{"compound": "niningerite (MgS)", "system": "under an applied pressure of 15 GPa", "experiment": "MgS (Fm-3m) at ambient pressure: volume = 17.61 Å³/atom (diffraction)", "method": "DFT-PBEsol", "volume [Å³/atom]": 15}